We ran DFT-LDA on NbPSe in P4/nmm, no. 129 and found that its volume is 17.1 Å3/atom. Experimentally, NbPSe (Immm) has a volume of 17.15 Å³/atom (diffraction).
When gamma′-tetracobalt nitride (P = 4 GPa) is calculated with DFT (r2SCAN), the volume is 10.0 Å3/atom.
When rock-salt mercuric telluride in Fm-3m, no. 225 (P = 1 GPa) is calculated with MACE-MPA-0 (machine-learned potential), the volume is 28.8 Å3/atom. In experiments on HgTe (F-43m) at ambient pressure, the volume is 33.70 Å³/atom (diffraction).
When Cu$_2$HgPbS$_3$Se in P1, no. 1 (P1-type order, 67% pairs of dissimilar atoms) is calculated with DFT (PBEsol), the volume is 22.4 Å3/atom.
We ran PET-MAD-S 1.6+D3(BJ) (machine-learned potential) on ordered GaTe$_{0.375}$Se$_{0.625}$ in P3m1, no. 156 ((0001) in-plane biaxial strain of +3%) and found that its volume is 27.7 Å3/atom.
When Cu$_2$TeI$_6$ in R-3, no. 148 is calculated with optB88-vdW, the volume is 37.5 Å3/atom.
We ran TM on RhNiP in P4/nmm, no. 129 and found that its volume is 11.7 Å3/atom.
We ran DFT (r2SCAN) on MoSbF$_6$ in R-3, no. 148 and found that its volume is 15.5 Å3/atom.
We ran HSE06+D3 on SeBr$_3$ in Cm, no. 8 and found that its volume is 34.1 Å3/atom.
When Ta$_2$TiSi$_2$C$_5$ in P3m1, no. 156 (P = 5 GPa) is calculated with SevenNet-0 (machine-learned potential), the volume is 12.1 Å3/atom.
When NbW$_3$NiSi$_7$ in Pmm2, no. 25 is calculated with DFT (PBEsol), the volume is 14.9 Å3/atom.
When ordered Si$_{0.5}$Sn$_{0.5}$ in Fm-3m, no. 225 is calculated with DFT (PBEsol), the volume is 21.7 Å3/atom.
We ran SCAN+rVV10 on W$_2$AuAl in I4/mmm, no. 139 and found that its volume is 15.4 Å3/atom.
When SrNiCuSi in R3m is calculated with DFT (PBEsol), the volume is 18.6 Å3/atom.
When NaAg$_2$TlSe$_2$ in P-3m1, no. 164 is calculated with TPSSh, the volume is 24.4 Å3/atom.
When WCoSi in F-43m, no. 216 is calculated with DFT (PBEsol), the volume is 13.9 Å3/atom.
We ran PET-OMat-S (machine-learned potential) on HgSiSe in P21/m (remark: doubtful: it relaxed to a cell whose proportions differ from the given one's by over 8%) and found that its volume is 25.8 Å3/atom.
When yttrium monocarbide in F-43m, no. 216 is calculated with hybrid DFT (HSE06), the volume is 20.0 Å3/atom.
When BaCr$_2$O$_5$ in Pmmn, no. 59 is calculated with MACE-MPA-0 (machine-learned potential), the volume is 15.1 Å3/atom.
When TiZr8 in P6/mmm is calculated with MACE-MPA-0 (machine-learned potential), the volume is 22.4 Å3/atom.
We ran DFT (PBEsol) on Y$_4$Al$_5$Zn in Amm2, no. 38 (-0.5% [100] uniaxial strain) and found that its volume is 21.5 Å3/atom.
We ran HISS on HfAuSi$_2$ in P4/nmm, no. 129 and found that its volume is 16.6 Å3/atom.
When Ga3N2P in Cmc21 is calculated with DFT (r2SCAN), the volume is 13.9 Å3/atom.
When ScAgCu2F8 in I-4 (+2.4% biaxial strain in the (001) plane) is calculated with r2SCAN+D3(BJ)-ATM, the volume is 12.2 Å3/atom.
When Na$_6$PNbS$_8$ in P-4m2, no. 115 is calculated with SevenNet-l3i5 (machine-learned potential), the volume is 40.7 Å3/atom.
When Y4Ru4Ga in C2/m is calculated with SevenNet-0 (machine-learned potential), the volume is 21.3 Å3/atom.
We ran DFT (PBEsol) on TaNbO$_5$ in Pm, no. 6 (P = 5 GPa) and found that its volume is 13.4 Å3/atom.
We ran DFT (PBEsol) on W$_2$MoAl$_7$Co in Cm, no. 8 and found that its volume is 14.4 Å3/atom.
We ran DFT (PBEsol) on double perovskite strontium aluminum tantalate ((110) in-plane biaxial strain of +0.5%) and found that its volume is 11.8 Å3/atom.
We ran PET-OMAD-S+D3(BJ) (machine-learned potential) on distrontium stannate in P4$_2$/ncm, no. 138 (+1% [001] uniaxial strain) and found that its volume is 14.5 Å3/atom.
We ran HSE06+D3 on NOClF$_4$ in I4cm, no. 108 and found that its volume is 14.3 Å3/atom.
When ordered Ga$_{0.75}$Al$_{0.25}$As$_{0.75}$Sb$_{0.25}$ in R3m, no. 160 ((0001) in-plane biaxial strain of -1.2%) is calculated with DFT (PBEsol), the volume is 23.8 Å3/atom.